{"formula": "InBSb2", "sg": "P-4m2", "xc": "GGA-PBE", "C44 [GPa]": 34.12, "isotropic Poisson ratio (VRH)": 0.297, "Vickers hardness predicted by an empirical model [GPa]": 3.902, "speed of sound (longitudinal, polycrystalline) [km s⁻¹]": 3.933, "transverse wave speed c_T in a polycrystalline solid [km s⁻¹]": 2.113, "Debye temperature from elastic constants [K]": 235.7}
{"formula": "Ni5Fe", "sg": "P-3m1", "xc": "PET-OMat-S (machine-learned potential)", "C44 [GPa]": 78.81}
{"formula": "In5AsSb4", "sg": "R3m", "xc": "PET-OMat-S (machine-learned potential)", "C44 [GPa]": 14.74, "isotropic Poisson ratio (VRH)": 0.310, "Vickers hardness predicted by an empirical model [GPa]": 2.620, "speed of sound (longitudinal, polycrystalline) [km s⁻¹]": 3.425, "transverse wave speed c_T in a polycrystalline solid [km s⁻¹]": 1.798, "Debye temperature from elastic constants [K]": 182.8}
{"formula": "ilmenite-type ZnSiO3", "sg": "R-3", "xc": "rigid-ion Morse (force field)", "C44 [GPa]": 64.24}
{"formula": "Ag2GaAlS4", "sg": "I-4", "xc": "PET-OMAD-S (machine-learned potential)", "C44 [GPa]": 21.68}
{"formula": "Ag2TaNbO6", "sg": "R-3", "xc": "MACE-MPA-0 (machine-learned potential)", "C44 [GPa]": 66.89, "isotropic Poisson ratio (VRH)": 0.314, "speed of sound (longitudinal, polycrystalline) [km s⁻¹]": 5.765, "transverse wave speed c_T in a polycrystalline solid [km s⁻¹]": 3.003, "Debye temperature from elastic constants [K]": 430.3}
{"formula": "InScN2", "sg": "R-3m", "xc": "PET-OMat-S+D3(BJ) (machine-learned potential)", "C44 [GPa]": 86.08}
{"formula": "Ni2PtCoCu4", "sg": "P4mm", "xc": "PET-OMat-S (machine-learned potential)", "C44 [GPa]": 119.3}
{"formula": "ZrW3GeSi7", "sg": "I4mm", "xc": "PET-OMAD-S (machine-learned potential)", "C44 [GPa]": 149.9}
{"formula": "cubic zirconium nitride", "experimental value": "C44 138 GPa (rock salt), Poisson's ratio 0.22 (sound velocity), Debye temperature 515 K (B1, calorimetric, computed per mole of metal atoms only, low-temperature specific heat)", "xc": "GGA-PBE", "C44 [GPa]": 120.6, "isotropic Poisson ratio (VRH)": 0.248, "speed of sound (longitudinal, polycrystalline) [km s⁻¹]": 7.928, "transverse wave speed c_T in a polycrystalline solid [km s⁻¹]": 4.588, "Debye temperature from elastic constants [K]": 659.7}
{"formula": "Al2PAs", "sg": "R3m", "xc": "SevenNet-l3i5 (machine-learned potential)", "C44 [GPa]": 30.84, "isotropic Poisson ratio (VRH)": 0.301, "Vickers hardness predicted by an empirical model [GPa]": 5.380, "speed of sound (longitudinal, polycrystalline) [km s⁻¹]": 6.438, "transverse wave speed c_T in a polycrystalline solid [km s⁻¹]": 3.438, "Debye temperature from elastic constants [K]": 407.9}
{"formula": "GeSi6C7", "sg": "R3m", "xc": "PET-OMat-S (machine-learned potential)", "C44 [GPa]": 151.9}
{"formula": "Pd2BaSb2", "sg": "P4/mmm", "xc": "PET-OMat-S (machine-learned potential)", "C44 [GPa]": 23.22, "isotropic Poisson ratio (VRH)": 0.307, "speed of sound (longitudinal, polycrystalline) [km s⁻¹]": 3.432, "transverse wave speed c_T in a polycrystalline solid [km s⁻¹]": 1.810, "Debye temperature from elastic constants [K]": 203.5}
{"formula": "GaAl2As3", "sg": "P3m1", "case": "on the lattice of GaAl2P3", "xc": "PET-MAD-S 1.6 (machine-learned potential)", "C44 [GPa]": 35.44, "isotropic Poisson ratio (VRH)": 0.335, "speed of sound (longitudinal, polycrystalline) [km s⁻¹]": 5.920, "transverse wave speed c_T in a polycrystalline solid [km s⁻¹]": 2.952, "Debye temperature from elastic constants [K]": 360.7}
{"formula": "ZnHgSe2", "sg": "P3m1", "xc": "Stillinger-Weber (force field)", "C44 [GPa]": 18.33, "isotropic Poisson ratio (VRH)": 0.328, "speed of sound (longitudinal, polycrystalline) [km s⁻¹]": 3.596, "transverse wave speed c_T in a polycrystalline solid [km s⁻¹]": 1.819, "Debye temperature from elastic constants [K]": 206.9}
{"formula": "TiSnPb2O6", "sg": "I4mm", "xc": "MACE-MPA-0 (machine-learned potential)", "C44 [GPa]": 1.29, "isotropic Poisson ratio (VRH)": 0.393}
{"formula": "Zr3HfS8", "sg": "P4/mmm", "xc": "MACE-MPA-0 (machine-learned potential)", "C44 [GPa]": 0.88}
{"formula": "MgPd2Ti", "sg": "P4/mmm", "xc": "MACE-MPA-0 (machine-learned potential)", "C44 [GPa]": 52.76, "isotropic Poisson ratio (VRH)": 0.356, "speed of sound (longitudinal, polycrystalline) [km s⁻¹]": 4.071, "transverse wave speed c_T in a polycrystalline solid [km s⁻¹]": 1.926, "Debye temperature from elastic constants [K]": 254.6}
{"formula": "Zn3Cd3TeS2Se3", "sg": "P31m", "xc": "Stillinger-Weber (force field)", "C44 [GPa]": 30.81, "isotropic Poisson ratio (VRH)": 0.277, "speed of sound (longitudinal, polycrystalline) [km s⁻¹]": 4.556, "transverse wave speed c_T in a polycrystalline solid [km s⁻¹]": 2.531, "Debye temperature from elastic constants [K]": 286.6}
{"formula": "ZrNiSi4", "sg": "R-3m", "xc": "PET-OMat-S (machine-learned potential)", "C44 [GPa]": 75.47}
{"formula": "LuGaO3", "sg": "R-3", "xc": "GGA-PBEsol", "C44 [GPa]": 71.10, "isotropic Poisson ratio (VRH)": 0.338, "speed of sound (longitudinal, polycrystalline) [km s⁻¹]": 5.677, "transverse wave speed c_T in a polycrystalline solid [km s⁻¹]": 2.806, "Debye temperature from elastic constants [K]": 415.7}
{"formula": "Hf2NP", "sg": "R-3m", "xc": "PET-OMat-S (machine-learned potential)", "C44 [GPa]": 140.3, "isotropic Poisson ratio (VRH)": 0.252, "speed of sound (longitudinal, polycrystalline) [km s⁻¹]": 5.409, "transverse wave speed c_T in a polycrystalline solid [km s⁻¹]": 3.116, "Debye temperature from elastic constants [K]": 420.7}
{"formula": "In2PAs", "sg": "P-4m2", "xc": "GGA-PBE", "remark": "doubtful", "C44 [GPa]": 34.36, "isotropic Poisson ratio (VRH)": 0.297, "Vickers hardness predicted by an empirical model [GPa]": 3.787, "speed of sound (longitudinal, polycrystalline) [km s⁻¹]": 4.200, "transverse wave speed c_T in a polycrystalline solid [km s⁻¹]": 2.256, "Debye temperature from elastic constants [K]": 246.2}
{"formula": "Mn3Ir2Al3", "sg": "P-6m2", "xc": "SevenNet-0 (machine-learned potential)", "C44 [GPa]": 31.70}